First-principles data

With LDA, we obtain for intermetallic TiCu (P-6m2, #187) (remark: without LO-TO splitting) a top zone-centre optical mode of 262 1/cm. With AM05, we obtain for AlBN2 (P3m1, #156) (at 4 GPa) (remark: without LO-TO splitting) a top zone-centre optical mode of 1035 1/cm. With PET-MAD-S 1.6 (machine-learned potential), we obtain for PtPdBr8 (platinum palladium bromide) (Imm2, #44) (remark: without LO-TO splitting) a top zone-centre optical mode of 252 1/cm. With MACE-MPA-0 (machine-learned potential), we obtain for MgZn5Se6 (magnesium zinc selenide) (Cm, #8) (remark: without LO-TO splitting) a top zone-centre optical mode of 282 1/cm. With PET-OMAD-S (machine-learned potential), we obtain for an isolated sheet of BiSbTe3 (+3.2% biaxial strain in its plane) (remark: without LO-TO splitting) a top zone-centre optical mode of 157 1/cm. Calculations on Pb3HfTi2O9 (lead hafnium titanium oxide) (Cmmm, #65) with MACE-MPA-0 (machine-learned potential) (remark: without LO-TO splitting) yield a top zone-centre optical mode of 797 1/cm. Calculations on GeSi (P3m1, #156) (+1% biaxial strain in the (10-10) plane) with GFN1-xTB (tight binding) (remark: without LO-TO splitting) yield a top zone-centre optical mode of 426 1/cm. When Si0.5Ge0.5 (diamond-type random alloy, Fd-3m) is measured, the highest zone-centre phonon is 490 cm⁻¹ (film, 300 K, Raman scattering). Calculations on VTa2NbO8 (Cmm2) with SevenNet-0 (machine-learned potential) (remark: without LO-TO splitting) yield a top zone-centre optical mode of 717 1/cm. With PBE, we obtain for NbO5P (P4/nmm, #129) (-3% biaxial strain in the (001) plane) (remark: without LO-TO splitting) a top zone-centre optical mode of 1193 1/cm. With LDA, we obtain for a sheet of TiSnSe4 (+0.75% biaxial strain in its plane) (remark: without LO-TO splitting) a top zone-centre optical mode of 268 1/cm. Calculations on Ba2ZrSnO6 (barium zirconium tin oxide) (P4/mmm, #123) with LDA (remark: without LO-TO splitting) yield a top zone-centre optical mode of 741 1/cm. With PET-MAD-S 1.6 (machine-learned potential), we obtain for As4CSr2Zr (C2/m, #12) (remark: without LO-TO splitting) a top zone-centre optical mode of 246 1/cm. Calculations on Ge3Si5 (Cmm2, #35) (-1.6% uniaxial strain along [010]) with PBEsol (remark: without LO-TO splitting) yield a top zone-centre optical mode of 484 1/cm. Calculations on an isolated sheet of SeTeW (+4.5% biaxial strain in its plane) with PBEsol (remark: without LO-TO splitting) yield a top zone-centre optical mode of 265 1/cm. With PBEsol, we obtain for Bi2O2Se (I4/mmm, #139) (-1.6% biaxial strain in the (001) plane) (remark: without LO-TO splitting) a top zone-centre optical mode of 454 1/cm. Calculations on TaZrC2 (tantalum zirconium carbide) (R-3m, #166) (on the lattice of TaNbC2) with PBEsol (remark: without LO-TO splitting) yield a top zone-centre optical mode of 754 1/cm. With PBEsol, we obtain for FH2La (P6/mmm, #191) (-2% uniaxial strain along [11-20]) (remark: without LO-TO splitting) a top zone-centre optical mode of 1165 1/cm. Calculations on Ag4BaBi4Hf2Sr (R3m, #160) with PET-OMat-S (machine-learned potential) (remark: without LO-TO splitting) yield a top zone-centre optical mode of 143 1/cm. Calculations on Ti (P6/mmm) with LDA (remark: without LO-TO splitting) yield a top zone-centre optical mode of 223 1/cm. With PBE, we obtain for BaCd2P2 (barium cadmium phosphide) (P-3m1, #164) (+1% biaxial strain in the (11-20) plane) (remark: without LO-TO splitting) a top zone-centre optical mode of 239 1/cm. Measurements on unstrained BaCd2P2 (P-3m1) find a highest zone-centre phonon of 262 cm⁻¹ (powder, Raman). Calculations on CuAl (P-6m2) with PBE (remark: without LO-TO splitting) yield a top zone-centre optical mode of 300 1/cm. With PBEsol, we obtain for Sc2InAlN4 (Pmmm) (at 10 GPa) (remark: without LO-TO splitting) a top zone-centre optical mode of 685 1/cm. Calculations on Al2AsSb (P-4m2, #115) (+1% biaxial strain in the (001) plane) with MACE-MPA-0 (machine-learned potential) (remark: without LO-TO splitting) yield a top zone-centre optical mode of 305 1/cm. With LDA, we obtain for an isolated sheet of AuAlSe2 (gold aluminum selenide) (remark: without LO-TO splitting) a top zone-centre optical mode of 402 1/cm. With GFN1-xTB (tight binding), we obtain for Ga2AlP3 (gallium aluminum phosphide) (I-4m2, #119) (-0.75% biaxial strain in the (001) plane) (remark: without LO-TO splitting) a top zone-centre optical mode of 391 1/cm. With SevenNet-l3i5 (machine-learned potential), we obtain for Cu2CdSnO4 (copper cadmium tin oxide) (P-3m1, #164) (remark: without LO-TO splitting) a top zone-centre optical mode of 710 1/cm. Calculations on wurtzite ClCu (+2% uniaxial strain along [1-100]) with GFN1-xTB (tight binding) (remark: without LO-TO splitting) yield a top zone-centre optical mode of 254 1/cm. In the lab, unstrained ClCu (F-43m) shows a highest zone-centre phonon of 173 cm⁻¹ (single crystal, 80 K, Raman). With PBEsol, we obtain for an isolated sheet of CuSnO2 (copper tin oxide) (+2.4% biaxial strain in its plane) (remark: without LO-TO splitting) a top zone-centre optical mode of 502 1/cm. With Buckingham (force field), we obtain for TiO2 (titanium oxide) (P3_221, #154) (-0.8% biaxial strain in the (0001) plane) (remark: without LO-TO splitting) a top zone-centre optical mode of 927 1/cm. In experiments on unstrained TiO2 (rutile, P42/mnm), the highest zone-centre phonon is 826 cm⁻¹ (Raman-active B2g mode). With PBEsol, we obtain for LiI (lithium iodide) (Fm-3m, #225) (remark: without LO-TO splitting) a top zone-centre optical mode of 159 1/cm. Experiment gives LiI (Fm-3m) a highest zone-centre phonon of 144 cm⁻¹ (film, far-infrared transmission). With EAM (force field), we obtain for hcp Pt (P63/mmc) (+4.5% biaxial strain in the (0001) plane, other dimensions held) (remark: without LO-TO splitting) a top zone-centre optical mode of 106 1/cm. Calculations on wurtzite HgTe (-1.5% biaxial strain in the (11-20) plane) with LDA (remark: without LO-TO splitting) yield a top zone-centre optical mode of 146 1/cm. Experiment gives HgTe (zinc blende, F-43m) a highest zone-centre phonon of 116 cm⁻¹ (film, 1.5 K, resonant Raman scattering).